Simulation summary

Ba5Se4Te (space group Immm)
functional: rev-vdW-DF2
volume: 38.4 Å3/atom

BaCaSnBi (space group Pmmm)
functional: rev-vdW-DF2
E_f: -0.66 eV atom⁻¹

W2B3 (space group Imm2)
functional: PET-OMat-S (machine-learned potential)
bulk modulus K: 322 GPa

BaPtPb3 (space group I4mm)
functional: optB88-vdW
E_f: -0.45 eV atom⁻¹

AgInSe2O8 (space group C2/m)
functional: DD-PBE0
calculated band-gap energy: 4.18 eV

VInF3 (space group Pm-3m)
functional: DFT (PBEsol)
maximum local spin moment: 2.303 μB

ScPt2Al (space group P6_3/mmc)
functional: r2SCAN meta-GGA
electrical resistivity at 300 K: 25.6 micro-ohm cm

RbSnAs (space group P3m1)
functional: PET-MAD-S 1.6 (machine-learned potential)
bulk modulus K: 28 GPa

In4Al2AsSb5 (space group P3m1), +1% biaxial strain in the (0001) plane
functional: r2SCAN meta-GGA
remark: doubtful: the gap is so narrow that the bands may be crossed or inverted
calculated smallest direct gap: 0.026 eV

Ga2AlB3N2P4 (space group Cm)
functional: r2SCAN meta-GGA
volume: 13.2 Å3/atom

CsScS2O8 (space group P-3m1), using the RbScS2O8 cell parameters
functional: HSE06 hybrid DFT
calculated smallest direct gap: 6.320 eV

BaSrGeSe4 (space group Pm)
functional: DFT-LDA
me*: 0.30 mₑ

Bi7AsS12 (space group Pm)
functional: rVV10
volume: 25.7 Å3/atom

Zr3Sc3Ru2Pd4 (space group I4/mmm), -0.8% biaxial strain in the (110) plane
functional: SevenNet-l3i5 (machine-learned potential)
strain energy: 0.509 meV per atom
average in-plane stress (tensile positive): -0.553 GPa

TaRhCo (space group P6_3/mmc)
functional: rSCAN
D(E) averaged from about 0.2 eV below to about 0.2 eV above EF: 0.907 states/eV per atom

Fe2C (diiron carbide) (space group I4/mcm)
functional: r2SCAN meta-GGA
net magnetic moment μ: 1.48 μB/atom
measured: Fe2C (ε): saturation moment per atom = 1.15 μB

RhTi3 (space group Pm-3m), using the RhAl3 cell parameters
functional: LDA (VWN)
D(E) averaged from about 0.2 eV below to about 0.2 eV above EF: 1.715 states/eV per atom
average vF: 2.847 10⁵ m/s

MgCd3S4 (space group P-43m)
functional: DFT-LDA
total (electronic + ionic) dielectric constant: 8.6

PtPdS4 (space group P2_1/c), using the PtPdSe4 cell parameters
functional: r2SCAN+rVV10
mean nearest-neighbour (NN) spacing: 2.231 Å
⟨dNN⟩ (S site, 3-fold coordination): 2.312 Å

LaIrAl (space group P-62m)
functional: WC
remark: doubtful: it includes the strain energy of another functional's geometry
E_f: -0.78 eV atom⁻¹

MgCuSn (space group F-43m)
functional: DFT (PBEsol)
D(E) averaged from about 0.4 eV below to about 0.4 eV above EF: 0.355 states/eV per atom

InAl4PSb4 (space group R3m), using the GaAl4PSb4 cell parameters
functional: DFT (PBEsol)
remark: without LO-TO splitting
highest phonon wavenumber at q = 0 (without LO–TO splitting): 430 1/cm

RuSn2 (space group I4/mcm), (110) plane strained biaxially by +1%
functional: optB88-vdW
volume: 21.2 Å3/atom
measured: unstrained RuSn2 (I4/mcm): volume = 19.37 Å³/atom (diffraction)

SrNbP2O8 (space group C2/m)
functional: optB86b-vdW
remark: doubtful: it includes the strain energy of another functional's geometry
E_f: -2.67 eV atom⁻¹